Simulation summary

Crystal  Symmetry  Case  Theory  Result  experimental value
La3NbO7  Cmcm, orthorhombic  -3% axial strain in the [100] direction  GGA-PBE  average volume per atom 15.1 A^3/atom  unstrained La3NbO7 (Cmcm): volume = 15.01 Å³/atom (diffraction)
RuCoNi2Si8  P4mm, tetragonal  ε_biax = -0.5% in the (001) plane  GGA-PBE  D(E) averaged from about 0.4 eV below to about 0.4 eV above EF 0.297 states/eV per atom; energy relative to the unstrained structure 0.323 meV/atom; mean in-plane stress σ∥ (positive = tensile) -0.878 GPa  -